DFT results

Q: What does DFT-HSE06 give for AuInTe2 (P-4m2)?
A: The computed band gap is 0.00 eV.

Task: estimate the DFT-HSE06 result for ScInAl2O6 (R3).
Answer: computed band gap 5.20 eV

Task: estimate the DFT-HSE06 result for SrSi2-type BaSi$_2$.
Answer: computed band gap 0.37 eV
When BaSi2 (Pnma) is measured, the band gap is 1.24 eV (diffuse reflectance).

Task: estimate the G0W0 with spin-orbit coupling result for W$_2$TeSe$_3$ (#164).
Answer: computed band gap 0.71 eV

Task: estimate the DFT-HSE06 result for monoclinic Cu$_2$SiS$_3$.
Answer: computed band gap 2.48 eV
When Cu2SiS3 (Cc) is measured, the band gap is 2.56 eV (powder).

Q: What does DFT-HSE06 give for SnAs$_2$ (#205)?
A: The computed band gap is 0.00 eV.

Q: What does DFT-r2SCAN give for Ni$_5$Si$_4$ (#11)?
A: The computed band gap is 0.00 eV.

Task: estimate the DFT-HSE06 result for Sr$_2$InRuO$_6$ (#148).
Answer: computed band gap 2.66 eV

Q: What does DFT-PBEsol give for BaBiO3 (Pnma)?
A: The computed band gap is 0.63 eV.

Q: What does HSE06 with spin-orbit coupling give for Pb$_3$Se$_2$S (#59)?
A: The computed band gap is 0.20 eV.

Q: What does DFT-HSE06 give for NaAgAl2F8 (P21/c)?
A: The computed band gap is 4.71 eV.

Task: estimate the DFT-HSE06 result for Ba$_2$ZnSb$_2$ (#72).
Answer: computed band gap 0.80 eV

Q: What does DFT-HSE06 give for CuAlTeS (I212121)?
A: The computed band gap is 1.85 eV.

Task: estimate the DFT-HSE06 result for Na2CdSe2 (Ibam).
Answer: computed band gap 2.21 eV

Task: estimate the r2SCAN+rVV10 result for CsNi$_3$Ge$_3$ (#164) (spin-unpolarized).
Answer: computed band gap 0.00 eV

Q: What does DFT-HSE06 give for AlTaN$_2$ (#186)?
A: The computed band gap is 1.11 eV.

Task: estimate the r2SCANh result for Cd$_{16}$Be$_3$SnS$_{20}$ (#82).
Answer: computed band gap 1.29 eV

Task: estimate the DFT-HSE06 result for Ca$_2$ScOsO$_6$ (#14).
Answer: computed band gap 2.11 eV

Q: What does DFT-r2SCAN give for Y$_2$Co$_3$Al$_9$ (#63)?
A: The computed band gap is 0.00 eV.

Q: What does DFT-HSE06 give for NaBaTiTaO$_6$ (#216)?
A: The computed band gap is 3.37 eV.

Q: What does DFT-HSE06 give for AgF (#194)?
A: The computed band gap is 1.51 eV.
As measured, AgF (rocksalt, Fm-3m) has a band gap of 2.8 eV (indirect).

Task: estimate the DFT-HSE06 result for Ba3Sr2Sn4O13 (Cmcm).
Answer: computed band gap 3.05 eV

Task: estimate the DFT-HSE06 result for MnIn$_{15}$Te$_7$Se$_{16}$Br (#8).
Answer: computed band gap 2.15 eV

Task: estimate the HSE06+D3 result for Si$_2$H$_2$S$_3$ (#62).
Answer: computed band gap 4.57 eV

Task: estimate the DD-RSH-CAM with spin-orbit coupling result for Be$_3$CdPo$_4$ (#121).
Answer: computed band gap 1.10 eV

Q: What does DFT-HSE06 give for HfGe$_7$Si$_4$Se$_{24}$ (#1)?
A: The computed band gap is 2.04 eV.

Q: What does DFT-r2SCAN give for CsZr$_6$Se$_8$ (#147)?
A: The computed band gap is 0.00 eV.

Task: estimate the DFT-HSE06 result for AgTh2V3O12 (I41/amd).
Answer: computed band gap 2.91 eV

Q: What does r2SCANh give for Ca23ThHfW7O48 (P-1)?
A: The computed band gap is 3.32 eV.

Task: estimate the DFT-HSE06 result for TlGa$_9$(OH)$_{10}$F$_{20}$ (#2).
Answer: computed band gap 4.96 eV

Task: estimate the G0W0 with spin-orbit coupling result for CaGa$_2$Se$_4$ (#12).
Answer: computed band gap 2.67 eV

Task: estimate the DFT-HSE06 result for (CS$_2$)(S$_{12}$) (#166).
Answer: computed band gap 3.34 eV